KAuC2 (P4/mmm): theory against experiment

Highest zone-center phonon (calculated without LO-TO splitting). Calculations give 1990 cm⁻¹ with PBEsol. In the lab it is 1997 cm⁻¹ (powder, Raman).